We ran r2SCAN on the (130) surface of SrY2O4 (Cmcm) and found that its ionisation energy is 4.27 eV.
We ran r2SCAN+D4 on the (0001) facet of 1T-platinum disulphide (P3̄m1, no. 164) and found that its ionisation energy is 5.92 eV.
When the (101̄2) facet of trigonal TbCrTeO₆ (P3̄1c, no. 163) is calculated with r2SCAN+U (remark: 4f levels left out), the ionisation energy is 5.33 eV.
When the (100) facet of orthorhombic CdBeS₂ (Pna2₁, no. 33) is calculated with r2SCAN+rVV10, the ionisation energy is 6.45 eV.
When the (110) facet of zinc blende cadmium(II) telluride (F4̄3m, no. 216) is calculated with r2SCAN, the ionisation energy is 5.52 eV. Experiment gives it an ionisation energy of 5.8 eV ((110) face).
We ran r2SCAN on the (11-20) surface of CuPt-ordered InGaAs2 (R3m) and found that its ionisation energy is 5.09 eV.
We ran PBEsol on the (112̄0) facet of rhombohedral ZnAlPS (R3m, no. 160) and found that its ionisation energy is 5.84 eV.
We ran r2SCAN on the (101) surface of Li2CN2 (I4/mmm) and found that its ionisation energy is 4.71 eV.
When the (100) facet of β-dizirconium oxide phosphate is calculated with r2SCAN+rVV10, the ionisation energy is 7.76 eV.
When the (102̄) facet of monoclinic Rb₃CuO₂ (P2₁/c, no. 14) is calculated with r2SCAN, the ionisation energy is 1.42 eV.
When the (11-20) surface of KOsF6 (R-3) is calculated with r2SCAN, the ionisation energy is 7.74 eV.
We ran r2SCAN on the (201) facet of orthorhombic CaSi₂O₅ (Pbam, no. 55) and found that its ionisation energy is 7.04 eV.
When the (111) surface of Cs3IO5 (Cmcm) is calculated with r2SCAN, the ionisation energy is 3.59 eV.
We ran r2SCAN+rVV10 on the (110) facet of tetragonal Ga₂TeSe₂ (I4₁md, no. 109) and found that its ionisation energy is 5.63 eV.
We ran r2SCAN+U on the (100) facet of tetragonal Mg₃MnO₄ (I4/mmm, no. 139) and found that its ionisation energy is 3.63 eV.
We ran r2SCAN+rVV10 on the (0001) facet of rhombohedral InSiSe₃ (R3̄, no. 148) and found that its ionisation energy is 6.17 eV.
We ran r2SCAN on the (001) surface of Li5YS4 (P2/m) and found that its ionisation energy is 4.63 eV.
When the (110) facet of cubic potassium tetrathioantimonate (I4̄3m, no. 217) is calculated with r2SCAN+rVV10, the ionisation energy is 4.21 eV.
When the (101̄4) facet of rhombohedral YCr(BO₃)₂ (R3̄, no. 148) is calculated with r2SCAN, the ionisation energy is 5.75 eV.
We ran r2SCAN on the (100) facet of monoclinic SrLaZnRuO₆ (P2₁, no. 4) and found that its ionisation energy is 4.43 eV.
We ran r2SCAN on the (001) surface of zabuyelite (Li2CO3) (C2/c) and found that its ionisation energy is 6.39 eV.
We ran r2SCAN+U on the (0001) surface of 1T-MnO2 (P-3m1) and found that its ionisation energy is 8.62 eV.
When the (010) surface of In2V2O7 (C2/m) is calculated with r2SCAN, the ionisation energy is 5.08 eV.
When the (011) facet of triclinic sodium orthostannate (P1̄, no. 2) is calculated with r2SCAN+rVV10, the ionisation energy is 4.79 eV.